Simulation summary

compound, symmetry, method, remark, heat of formation [eV per atom], measured
lutetium tantalum nitride (LuTaN2), P6_3/mmc, mBEEF, -, -1.54, -
Cu2CdSiS4, I-42m, PET-OMAD-S (machine-learned potential), -, -0.55, -
NiB, I41/amd, TM, -, -0.30, "NiB (orthorhombic, Cmcm): formation enthalpy = -46.4 kJ/mol (298 K)"
intermetallic Y2CuIn, P4/mmm, BEEF-vdW, -, -0.37, -
Ge3C, P-6m2, PET-MAD-S 1.6 (machine-learned potential), -, 0.59, -
GaIn3As2BiSb, Cm, WC, -, -0.10, -
zirconium nickel silicide (ZrNiSi), P-62m, mBEEF, -, -0.82, -
PbHgTeSe, Cm, DFT-LDA, doubtful: it relaxed to a cell whose proportions differ from the given one's by over 8%, -0.19, -
barium strontium cadmium arsenide (BaSrCdAs2), Cmc2_1, r2SCAN meta-GGA, -, -1.19, -
intermetallic LiZrCu4, F-43m, r2SCAN meta-GGA, -, -0.11, -
intermetallic Mg2PtPd, Cmmm, DFT (PBEsol), -, -0.77, -
Sc4SnC2Se, P-6m2, DFT (PBEsol), -, -0.99, -
LaAlWO6, P312, DFT-LDA, doubtful: it includes the strain energy of another functional's geometry, -3.17, -
rubidium sodium copper iodide (Rb3NaCuI5), Imm2, HSE06 hybrid DFT, -, -1.34, -
tungsten molybdenum boride (W2MoB2), P4/mbm, DFT (PBEsol), -, -0.36, -
intermetallic Ti4NbCo3, P4/mmm, r²SCAN+rVV10, "doubtful: the cells may be in different spin or electronic states, so their differences needn't come from the stated change", -0.30, -
intermetallic AgHfPd2, P4/mmm, DFT (PBEsol), -, -0.57, -
Y2SiTe, I4_1/amd, DFT (PBEsol), -, -1.12, -
Zn2CdHgSe4, I-42m, PET-OMat-S (machine-learned potential), -, -0.54, -
CdZn5S4Se2, P3m1, r2SCAN meta-GGA, -, -0.89, -
SnZrS2Te2, Cm, rev-vdW-DF2, -, -0.77, -
Cu2CdHfS2Se2, Fmm2, r2SCAN meta-GGA, -, -0.83, -
Al3PO7, R3m, r²SCAN+rVV10, -, -3.10, -
Na3PSe3S, R3m, mBEEF, -, -0.91, -
SbAsOS2, Cmc2_1, MACE-MPA-0+D3(BJ) (machine-learned potential), -, -0.61, -
rhombohedral yttrium oxide chloride, -, MACE-MPA-0+D3(BJ) (machine-learned potential), -, -3.34, "YOCl (P4/nmm): formation enthalpy = -1005 kJ/mol (powder, 298 K, solution calorimetry in 4 N HCl)"
La4Te3SeS3, C2, r2SCAN meta-GGA, -, -2.10, -
Al5BiAs2Se3, Pmm2, SevenNet-l3i5 (machine-learned potential), -, -0.50, -
WTa3C4, Amm2, HSE06 hybrid DFT, -, 0.02, -
gallium orthotantalate, F-43m, HSE06 hybrid DFT, doubtful: it includes the strain energy of another functional's geometry, -2.47, -
hafnium titanium niobium nitride (HfTi2NbN4), P3m1, DFT (PBEsol), -, -1.67, -
vanadium molybdenum aluminum carbide (VMo2AlC2), P6_3/mmc, r2SCAN meta-GGA, -, -0.36, -